- cubic Ta4Os2C [Fd-3m]: r²SCAN, at 300 K with vibrations mean atomic volume at T = 300 K (r²SCAN, lattice vibrations included) 15.29 A^3/atom
- chalcopyrite MgSiAs2 [I-42d]: r²SCAN, at 300 K with vibrations mean atomic volume at T = 300 K (r²SCAN, lattice vibrations included) 23.55 A^3/atom
- 2H-copper aluminum dioxide: r²SCAN, at 300 K with vibrations mean atomic volume at T = 300 K (r²SCAN, lattice vibrations included) 10.01 A^3/atom [experiment: volume 9.99 Å³/atom (diffraction)]
- orthorhombic Hf3ZrNb2Al2 [Pmmm]: r²SCAN, at 300 K with vibrations mean atomic volume at T = 300 K (r²SCAN, lattice vibrations included) 19.57 A^3/atom
- monoclinic Fe3RuS8 [P2/m]: r²SCAN+rVV10, at 300 K with vibrations mean atomic volume at T = 300 K (r²SCAN, lattice vibrations included) 14.01 A^3/atom
- TmZr3 [P63/mmc]: r²SCAN, at 300 K with vibrations mean atomic volume at T = 300 K (r²SCAN, lattice vibrations included) 24.88 A^3/atom
- Dy3Au3Sb4 [I-43d]: r²SCAN, at 300 K with vibrations mean atomic volume at T = 300 K (r²SCAN, lattice vibrations included) 24.40 A^3/atom
- CsCl-type DyMg: r²SCAN, at 300 K with vibrations mean atomic volume at T = 300 K (r²SCAN, lattice vibrations included) 27.52 A^3/atom [experiment: volume 27.13 Å³/atom (diffraction)]
- hexagonal LaRhSn [P-62m]: r²SCAN, at 300 K with vibrations mean atomic volume at T = 300 K (r²SCAN, lattice vibrations included) 23.31 A^3/atom
- orthorhombic Nd2Zn6PbGe2 [Amm2]: r²SCAN, at 300 K with vibrations mean atomic volume at T = 300 K (r²SCAN, lattice vibrations included) 20.12 A^3/atom
- cubic CaPd3Se4 [Pm-3n]: r²SCAN, at 300 K with vibrations mean atomic volume at T = 300 K (r²SCAN, lattice vibrations included) 21.58 A^3/atom
- rhombohedral MgHf(BO3)2 [R-3]: r²SCAN, at 300 K with vibrations mean atomic volume at T = 300 K (r²SCAN, lattice vibrations included) 9.91 A^3/atom